DFT results

G0W0 and the Bethe-Salpeter equation, for the lowest exciton, which may be dark or indirect predicts that rock-salt KBr (Fm-3m) (on the r2SCAN+rVV10 structure) has a theoretical optical gap of 6.70 eV. When it is measured, the band gap is 7.4 eV.
r²SCANh predicts that orthorhombic CaZrO3 (Pnma) has a theoretical band gap of 5.5 eV.
PBE gives rock-salt MgS (Fm-3m) (remark: of the electrons alone, at long wavelengths) a refractive index of 2.33 and a birefringence of 0.000. As measured, MgS (Fm-3m) has a refractive index of 2.271 (B1, at 589 nm).
r²SCAN-L predicts that IrGe (Pnma) has a formation energy of -0.3 eV/atom. Experiment gives IrGe (Pnma) a formation enthalpy of -66.21 kJ/mol, or -0.3431 eV/atom (direct synthesis calorimetry).
BEEF-vdW gives triclinic CuWO4 (remark: in its own antiferromagnetic order) a net magnetic moment of 0.0 μB/atom.
r²SCAN+D4 gives pyrite-type SiAs2 (Pa-3) a volume of 18 Å³/atom. In the lab, SiAs2 (Pa-3) shows a volume of 18.21 Å³/atom (diffraction).
LDA predicts that KEuGeS4 (P21) (remark: in its own antiferromagnetic order) has a net magnetic moment of 0.0 μB/atom.
vdW-DF-cx predicts that HoRh (Pm-3m) has a formation energy of -0.9 eV/atom. As measured, it has a formation enthalpy of -174 kJ/mol, or -0.904 eV/atom (298 K, high temperature calorimetry).